Q: What does PBE give for neutral fluorine at an interstitial site (F<sub>i</sub>) in m-hafnium oxide (supercell of 24 atoms)?
A: The net spin magnetic moment per cell is 1 μB and the maximum site-projected spin moment is 0.532 μB.

Q: What does r2SCAN+D3(BJ) give for a neutral tungsten vacancy (VW) (next to 3 S and 3 Se) in SSe<sub>3</sub>W<sub>2</sub> (space group No. 31) (24-site supercell, all Δμ = 0 relative to the elemental phases)?
A: The ΔE<sub>f</sub> is 5.26 eV.

Q: What does PBE give for CSTiZr (space group No. 160)?
A: The ΔE<sub>f</sub> is -1.25 eV/atom.

Task: estimate the PET-OMAD-S+D3(BJ) (machine-learned potential) result for Al<sub>4</sub>AsP<sub>2</sub>Sb (space group No. 8).
Answer: V/N 22.3 Å³ per atom

Task: estimate the GLLB-SC result for C<sub>5</sub>Si<sub>6</sub>Sn (space group No. 157).
Answer: effective mass of electrons 0.45 m0

Measurements on SnO2 (rutile, P42/mnm) find a band gap of 3.8 eV (powder, UV-vis-NIR diffuse reflectance).
Q: What does HSE06 give for SnO<sub>2</sub> (tin dioxide) (space group No. 181)?
A: The computed bandgap energy is 3.71 eV.

Q: What does r2SCAN give for molybdenum substituting for tantalum (MoTa) in Si<sub>2</sub>TaTi (space group No. 187) (1/9 substitution) (remark: doubtful: the cells may differ in a second way, such as a distortion that only some of them made, so their differences needn't come from the stated change)?
A: The unit cell dimension a is 2.959 Å.

Q: What does PBE give for a two-dimensional (2D) nanosheet of HfSe<sub>2</sub>Te<sub>2</sub>V (space group No. 6) (number of layers: 1)?
A: The total magnetic moment per atom is 0.25 μB/atom.

Task: estimate the PBEsol result for HgMgS<sub>2</sub> (space group No. 115).
Answer: V/N 23.9 Å³ per atom

Task: estimate the GFN1-xTB (tight binding) result for C<sub>3</sub>Ge<sub>2</sub>Si<sub>3</sub> (space group No. 42).
Answer: Hill-averaged shear modulus G<sub>H</sub> 80.70 GPa, Young's modulus E in the Hill approximation 203.8 GPa and mixing energy relative to Si<sub>3</sub>Ge and GeC<sub>3</sub> in the P-4m2 structure -47.68 meV/atom

Q: What does PBE give for a (100)-oriented Ge<sub>2</sub>NiTi surface (space group No. 31) (5.8 Å thick film)?
A: The mean density of states in a window of roughly ±0.2 eV centred on E<sub>F</sub> is 0.781 states/eV per atom.

Q: What does PBE+D3 give for a neutral fluorine vacancy (VF) (4-fold site) in CdF<sub>4</sub>Mg (space group No. 65) (+1.5% biaxial strain in the (010) plane ({110} in the parent tetragonal cell), 24-atom supercell) (remark: doubtful)?
A: The net spin magnetic moment per cell is 0.000 μB and the maximum site-projected spin moment is 0.000 μB.

Experiment gives PbI2 (P63mc) an optical gap of 2.58 eV (nanostructure, 3 layers, 3 nm, 4 K, exciton photoluminescence peak wavelength).
Q: What does LDA give for a two-dimensional (2D) nanosheet of 6R-lead iodide (space group No. 166) (2-layer stack)?
A: The computed bandgap energy is 2.28 eV.

Q: What does PBE+D3(BJ) give for a (11-20)-oriented AsGa<sub>2</sub>N surface (space group No. 160) (7.2 Å thick film)?
A: The IP is 4.54 eV.

Q: What does PBE+D3(BJ) give for a (100)-oriented Al<sub>5</sub>NP<sub>4</sub> surface (space group No. 44) (5.6 Å thick film) (remark: doubtful: it includes the strain energy of another functional's geometry)?
A: The E<sub>surf</sub> is 1.22 J m⁻².

Q: What does LDA give for GeSb<sub>2</sub>Se<sub>2</sub>SnTe<sub>3</sub> (space group No. 8) (remark: doubtful: the cell and its end members may not have kept one structure)?
A: The mixing energy relative to Ge<sub>2</sub>Sb<sub>2</sub>Se<sub>2</sub>Te<sub>3</sub> and Sn<sub>2</sub>Sb<sub>2</sub>Se<sub>2</sub>Te<sub>3</sub> in the Cm structure is -7.404 meV/atom.

Q: What does r2SCAN+D3(BJ) give for a two-dimensional (2D) nanosheet of SSe<sub>3</sub>Sn<sub>2</sub> (space group No. 11) (number of layers: 1)?
A: The cleavage energy is 0.29 J m⁻².

Q: What does rev-vdW-DF2 give for WMoSTe3 (space group Pmc21)?
A: The hole effective mass (harmonic mean over directions) is 1.663 m0.

Q: What does PBEsol give for FeCo2Ni2 (space group C2/m)?
A: The computed bandgap energy is 0.00 eV.

Q: What does PBE give for phosphorus substituting for germanium (PGe) in Ge<sub>2</sub>PbSn (space group No. 115) (doped with 6.25% phosphorus)?
A: The mean density of states in a window of roughly ±0.4 eV centred on E<sub>F</sub> is 0.150 states/eV per atom.

Q: What does PBEsol give for oxygen substituting for nitrogen (ON) in C<sub>2</sub>Hf<sub>2</sub>NNb<sub>2</sub>P (space group No. 139) (1/4 substitution)?
A: The mean density of states in a window of roughly ±0.4 eV centred on E<sub>F</sub> is 0.400 states/eV per atom.

Q: What does PBEsol give for the (110) surface of V2HfSi (space group Fm-3m) (8.6 Å film) (remark: doubtful)?
A: The work function Φ is 3.34 eV.

Q: What does HSE06@PBE give for CdMg<sub>2</sub>O<sub>4</sub>Zn (space group No. 6)?
A: The computed bandgap energy is 2.97 eV.

Q: What does LDA give for the (010) surface of PtPdSi2 (space group Pmc21) (18.2 Å film)?
A: The work function Φ is 5.08 eV.